First-principles data

- orthorhombic Mo1 O6 W1 in Pmm2, under biaxial strain of -4.5% in the (001) plane, other dimensions fixed: SevenNet-0 (machine-learned potential) energy relative to the unstrained cell 100.9 meV/atom, mean in-plane stress, positive in tension -26.31 GPa
- HfTi3AlN3 in P-6m2, +2% uniaxial strain along [11-20], other dimensions held: PBE calculated band gap 0.00 eV
- D022-TiGa3 in I4/mmm, -3% uniaxial deformation along [110]: PET-OMat-S (machine-learned potential) volume 15.6 Å³ per atom; vs experiment: unstrained TiGa3 (I4/mmm): volume = 15.67 Å³/atom (diffraction)
- monoclinic Ge1 N2 O1 Si1 in Cm, -1.5% uniaxial deformation along [100]: GLLB-SC (remark: doubtful) hole mass (harmonic mean over directions) 3.057 m_e
- HfS2 in I-42d: PBE (remark: doubtful: it includes the strain energy of another functional's geometry) energy relative to the octahedral (1T) structure 316.3 meV/atom
- orthorhombic O8 Ti1 Zr3 in Pmm2: revPBE (remark: doubtful: it includes the strain energy of another functional's geometry) formation energy -3.15 eV per atom
- greenockite (CdS): PBE calculated smallest direct gap 1.072 eV; vs experiment: band gap = 2.42 eV
- rhombohedral O3 Pb1 Ti1 in R3m: LDA volume 12.0 Å³ per atom; vs experiment: O3 Pb1 Ti1 (P4mm): volume = 12.62 Å³/atom (298 K, diffraction)
- orthorhombic Eu1 In1 Mg2 Pd3 in Pmmn: PBE+U largest spin moment on one atom 6.740 μB
- tetragonal Al4 As2 P1 Sb1 in I-4, +0.8% (001) biaxial strain: PET-OMAD-S (machine-learned potential) energy relative to the unstrained cell 0.919 meV/atom, mean in-plane stress, positive in tension 0.775 GPa
- tetragonal Hf1 O6 Sr2 Ti1 in I4/m, +1.2% (001) biaxial strain: PET-OMat-S (machine-learned potential) energy relative to the unstrained cell 3.334 meV/atom, mean in-plane stress, positive in tension 3.360 GPa
- PbSi11 in Cm: GFN1-xTB (tight binding) volume 23.3 Å³ per atom
- cubic Ag1 Ni1 in Pm-3m: PBEsol mean Fermi velocity 2.320 10⁵ m/s, largest spin moment on one atom 0.181 μB, energy relative to the Cmmm structure -23.99 meV/atom
- rhombohedral Cu1 Ga1 Te2 in R3m: optB88-vdW density of states within about 0.2 eV of the Fermi level 0.564 states/eV per atom, mean Fermi velocity 6.031 10⁵ m/s
- Li3CrFe4O8 in C2/m: PBE+U formation energy -1.94 eV per atom
- LaCrGe3 in P63/mmc, +3% biaxial strain in the (10-10) plane: LDA density of states within about 0.2 eV of the Fermi level 0.414 states/eV per atom, spin polarisation near the Fermi level -51.56 %, largest spin moment on one atom 1.380 μB; vs experiment: unstrained LaCrGe3 (hexagonal BaNiO3-type, P63/mmc): ordered moment = 1.22 μB (for Cr, neutron diffraction)
- B1 TaC: PBE density of states within about 0.2 eV of the Fermi level 0.322 states/eV per atom, mean Fermi velocity 9.459 10⁵ m/s, Drude plasma energy (mean over directions) 8.159 eV, resistivity times mean free path, ρλ (mean over directions) 7.072 10⁻¹⁶ Ω m²; vs experiment: plasma energy = 7.9 eV (fit to optical phase data)
- trigonal B1 Ga1 N3 Sc1 in P3m1: SevenNet-l3i5 (machine-learned potential) formation energy -0.65 eV per atom
- orthorhombic N2 O1 Ti2 in Cmc21: PBE density 2.785 g/cm³, mean distance to the nearest neighbour 1.857 Å, lattice constant a 10.08 Å, lattice constant b 6.052 Å, lattice constant c 5.463 Å, mean distance from the Ti site to its 4 nearest neighbours 1.894 Å
- orthorhombic Ag6 Sb1 Sn1 in Pmm2: PBE density of states within about 0.2 eV of the Fermi level 0.248 states/eV per atom
- HfTiC2 in R-3m: PET-OMat-S (machine-learned potential) formation energy -0.89 eV per atom
- monoclinic Ge1 Pb5 Si2 in Cm: r2SCAN mean distance from the Pb site to its 4 nearest neighbours 2.823 Å
- CoNi6Cu in P4/mmm: PBEsol volume 10.5 Å³ per atom
- tetragonal Al2 Ni1 Ru1 in P4/mmm, +1.2% uniaxial deformation along [001]: PET-OMat-S (machine-learned potential) energy relative to the unstrained cell 1.318 meV/atom, uniaxial stress, positive in tension 2.622 GPa
- orthorhombic Ge4 Si3 Sn1 in Amm2, -3% (001) biaxial strain: CHGNet 0.3.0 (machine-learned potential) lowest optical phonon at the zone centre (negative if imaginary) 28.27 cm⁻¹
- orthorhombic Hf1 N2 Ti1 in Pmmn, under biaxial strain of +3% in the (001) plane, other dimensions fixed: PBE density of states within about 0.2 eV of the Fermi level 0.395 states/eV per atom
- CuZnAlAs2 in Pmmm: PBE density 5.032 g/cm³, mean distance to the nearest neighbour 2.562 Å, lattice constant a 3.713 Å, lattice constant b 3.839 Å, lattice constant c 7.079 Å, mean distance from the Zn site to its 8 nearest neighbours 2.631 Å
- MgZn2O3 in F222: PBE lattice constant a 4.638 Å, lattice constant b 4.639 Å, lattice constant c 13.73 Å, density 4.564 g/cm³, mean distance to the nearest neighbour 1.995 Å
- orthorhombic Al3 As2 Ga1 P1 Sb1 in Amm2: PBE calculated band gap 0.65 eV
- orthorhombic Al1 H1 O2 in Cmc21, +1.6% (010) biaxial strain: PBE+D3(BJ) (remark: doubtful) hole mass (harmonic mean over directions) 1.120 m_e
- rhombohedral Mg1 Ti1 in R-3m: r2SCAN volume 19.1 Å³ per atom
- rhombohedral Gd2 Se1 Te1 in R-3m: PBE density of states within about 0.2 eV of the Fermi level 0.909 states/eV per atom, mean Fermi velocity 2.113 10⁵ m/s, largest spin moment on one atom 6.856 μB